{"compound": "2H-MoSe₂", "space_group": "P6₃/mmc", "experimental value": "static permittivity = 20 (in the basal plane)", "method": "PBE+D3", "static dielectric constant ε0": 14.8}
{"compound": "rock-salt KBr", "experimental value": "formation enthalpy = -392.1 kJ/mol (298 K, thermochemical tables)", "method": "B3LYP", "ΔHf [eV per atom]": -1.99}
{"compound": "HgIn2S4", "space_group": "Fd-3m", "experimental value": "smallest direct gap = 1.75 eV (optical reflection)", "method": "r2SCANh", "calculated minimum direct band gap [eV]": 1.80}
{"compound": "ZnAs₂", "space_group": "P2₁/c", "experimental value": "volume = 23.29 Å³/atom (diffraction)", "method": "BEEF-vdW", "volume [Å³ per atom]": 24.8}
{"compound": "zinc-blende GaAs", "space_group": "F-43m", "experimental value": "zone-centre TO phonon = 269 cm⁻¹ (300 K, Raman)", "method": "PBE0", "νTO(Γ) [cm^-1]": 270}
{"compound": "Pb5S2I6", "space_group": "C2/m", "experimental value": "volume = 35.26 Å³/atom (diffraction)", "method": "optB88-vdW", "volume [Å³ per atom]": 36.6}
{"compound": "tetragonal YPO₄", "system": "with r2SCAN cell and atomic positions", "experimental value": "optical gap = 8.55 eV (powder, 7 K, exciton peak in VUV luminescence excitation spectrum)", "method": "G₀W₀@r2SCAN, plus r2SCAN's shift by spin-orbit coupling", "calculated minimum direct band gap [eV]": 9.29}
{"compound": "Ba₄Ru₃O₁₀", "space_group": "Cmce", "experimental value": "a = 5.774 Å (single crystal, 300 K, single-crystal X-ray diffraction, on the paper's own axes)", "method": "DFT-PBEsol", "unit-cell parameter a [Å]": 5.708, "lattice parameter b [Å]": 13.175, "c-axis length [Å]": 12.967}
{"compound": "Sr₂CuO₂Cl₂", "space_group": "I4/mmm", "experimental value": "a = 3.975, c = 15.618 Å (diffraction)", "method": "r2SCAN0", "unit-cell parameter a [Å]": 3.950, "c-axis length [Å]": 15.712}
{"compound": "chalcopyrite ZnSnP₂", "method": "PBEsol, harmonic, on the crystal relaxed again in that", "remark": "without LO-TO splitting", "top zone-centre optical mode [cm^-1]": 350}
{"compound": "YVO₄", "space_group": "I4₁/amd", "experimental value": "highest zone-centre phonon = 892 cm⁻¹ (Raman scattering)", "method": "revTPSS", "remark": "without LO-TO splitting", "top zone-centre optical mode [cm^-1]": 888}
{"compound": "ZnTe", "space_group": "F4̄3m", "system": "lattice parameters and atomic positions from r2SCAN+rVV10", "experimental value": "band gap = 2.25 eV (zinc blende)", "method": "G₀W₀@r2SCAN", "calculated minimum direct band gap [eV]": 2.62}